Computed values

monoclinic CuCrOS (#6) | PBEsol | net magnetic moment μ: 0.00 Bohr magnetons per atom
tetragonal TiTa (#123) | AM05 | calculated band-gap energy: 0.00 eV
beta-trisilicon tetranitride (#176) | r²SCAN | volume per atom: 10.4 Å³/atom [observed: volume = 10.39 Å³/atom (150 K, diffraction)]
monoclinic Cu2CdZnO4 (#8) | PET-OMat-S (machine-learned potential) | lowest optical-branch frequency at the BZ center (negative for an imaginary mode): 55.08 cm-1
SrCaSn2O6 (P4/mmm) | PBE | heat of formation: -2.15 eV per atom
trigonal ordered Mg0.5Zn0.5O (#156), +1% (0001) biaxial strain | PBE (remark: without LO-TO splitting) | maximum zone-center phonon frequency (no LO-TO splitting): 508 cm-1
ordered SnS0.5Se0.5, ultrathin sheet | PBE | EA: 3.26 eV
cubic ordered Rb0.5K0.5Au (#225), at 3 GPa | PBEsol (remark: without LO-TO splitting) | maximum zone-center phonon frequency (no LO-TO splitting): 133 cm-1